DFT results

We ran vdW-DF3-opt2 on LaAgSb2 (P4/nmm, #129) and found that its lattice parameter along the a axis is 4.415 Å and its unit-cell parameter c is 10.756 Å. Experiment gives it a = 4.39, c = 10.84 Å (tetragonal high-temperature phase).

We ran BEEF-vdW on PbB4O7 (Pmn21, #31) and found that its lattice parameter along the a axis is 10.962 Å, its cell parameter along the b axis is 4.508 Å and its unit-cell parameter c is 4.298 Å. Experimentally, PbB4O7 (Pmn21) has a = 10.86, b = 4.463, c = 4.251 Å (293 K, diffraction, on the paper's own axes).

When kagome Fe3Sn2 is calculated with GGA-PBE, the lattice parameter along the a axis is 5.327 Å and the unit-cell parameter c is 19.819 Å. Experimentally, it has a = 5.344, c = 19.845 Å (rhombohedral).

We ran GGA-PBEsol on α-BaZn2As2 (Pnma) and found that its lattice parameter along the a axis is 9.886 Å, its cell parameter along the b axis is 4.217 Å and its unit-cell parameter c is 10.772 Å. Experimentally, it has a = 10.01, b = 4.246, c = 10.91 Å (diffraction, on the paper's own axes).